First-principles data

InGa5Al2Sb8 (Cm) by PBEsol → lattice constant a 29.69 Å, unit-cell edge length b 4.358 Å, c 7.534 Å, D_calc 5.254 g cm⁻³, mean nearest-neighbour (NN) spacing 2.660 Å, conventional unit cell angle β 104.7 deg
HfSiO4 (hafnium silicate) (#119) by PBE → atomic volume 11.4 Å³/atom [expt.: HfSiO4 (I41/amd): volume = 10.73 Å³/atom (diffraction)]
ordered InP0.8As0.2 (#82) by PBEsol → lowest q = 0 optical phonon frequency ν_opt (minus sign if imaginary) 66.81 1/cm
ordered LiTa0.5Nb0.5O3 (#123) by MACE-MPA-0 (machine-learned potential) → atomic volume 12.6 Å³/atom
hexagonal tungsten carbide by rev-vdW-DF2 → atomic volume 10.4 Å³/atom [expt.: volume = 10.38 Å³/atom (diffraction)]
ordered Sn0.5Ge0.5Se (#160) by PBE → atomic volume 25.8 Å³/atom
rutile HfO2 (P42/mnm) by rSCAN → atomic volume 12.4 Å³/atom [expt.: HfO2 (P21/c): volume = 11.53 Å³/atom (diffraction)]
ordered Hf0.75Zr0.25Se2, atomically thin sheet by PBE0@PBE → calculated bandgap energy 2.07 eV